Simulation summary

orthorhombic Pd3Cu2Ga [Cmmm] by r²SCAN → computed band gap Eg 0.00 eV
monoclinic C23H19N3S2 [C2] by HSE06 → computed band gap Eg 3.47 eV
TiPdSn [P63/mmc] by HSE06 → computed band gap Eg 0.00 eV
cubic Ti4Ru7Sb6 [Im-3m] by r²SCAN → computed band gap Eg 0.00 eV
tetragonal Ba4Ca5 [I4/mmm] by r²SCAN → computed band gap Eg 0.00 eV
triclinic C28H28N4O2S2 [P-1] by HSE06 → computed band gap Eg 3.09 eV
rhombohedral Ba7Fe5Ge2O20 [R-3m] by r²SCAN+U → computed band gap Eg 0.00 eV
monoclinic Ba2Ti6O11N2 [C2/m] by HSE06 → computed band gap Eg 2.91 eV
hexagonal Zr4AlGeC2 [P-6m2] by r²SCAN → computed band gap Eg 0.00 eV
trigonal Ba3In2NpO9 [P-3m1] by r²SCAN → computed band gap Eg 2.27 eV
rhombohedral La8Co3 [R-3] by r²SCAN → computed band gap Eg 0.00 eV
monoclinic Ag3CdF7 [Cm] by HSE06 → computed band gap Eg 0.47 eV
triclinic Cu3MgV4O14 [P1] by HSE06 → computed band gap Eg 3.48 eV
Cs2AgAlCl6 [P-3m1] by HSE06 → computed band gap Eg 4.92 eV
tetragonal La2AgIn [P4/mmm] by r²SCAN → computed band gap Eg 0.00 eV
hexagonal NiIBr [P6_3mc] by HSE06 → computed band gap Eg 2.38 eV
tetragonal BaLa2PdO5 [P4/mbm] by GW (G0W0@r²SCAN) → computed band gap Eg 4.33 eV
monoclinic iron(II) disulfide (FeS2) [C2/m] by HSE06 → computed band gap Eg 1.82 eV
tetragonal HgZnSe2 [P-4m2] by HSE06 → computed band gap Eg 0.91 eV
TlIn2VCl6 [P21/c] by r²SCAN+U+rVV10 → computed band gap Eg 0.82 eV
Ba2GeO2S2 [P21/m] by GW (G0W0@r²SCAN) → computed band gap Eg 4.89 eV
VH2P3O10 [P21/c] by HSE06 → computed band gap Eg 3.38 eV
triclinic C8H14Cl2N10 [P-1] by HSE06 → computed band gap Eg 2.88 eV
tetragonal Cu2GaAlTe4 [I-42m] by HSE06 → computed band gap Eg 1.07 eV; vs experimental value: Cu2GaAlTe4 (alloy, I-42d): band gap 1.45 eV (nanostructure)
Ag2CdPuO6 [R-3] by r²SCAN → computed band gap Eg 0.00 eV
Cs2UNp2S6 [C2/m] by HSE06 → computed band gap Eg 1.51 eV
trigonal Ta2VO6 [P-31m] by HSE06 → computed band gap Eg 2.46 eV
Li4PbCu3F12 [Im-3] by HSE06 → computed band gap Eg 4.91 eV
trigonal ZnZrCl6 [P-31c] by HSE06 → computed band gap Eg 4.61 eV
monoclinic C6H16BrN [P2_1] by r²SCAN+rVV10 → computed band gap Eg 5.67 eV
monoclinic NaTl4Cl5 [C2/m] by HSE06 → computed band gap Eg 3.29 eV
tetragonal Cs3PaS8 [I-42m] by HSE06 → computed band gap Eg 2.75 eV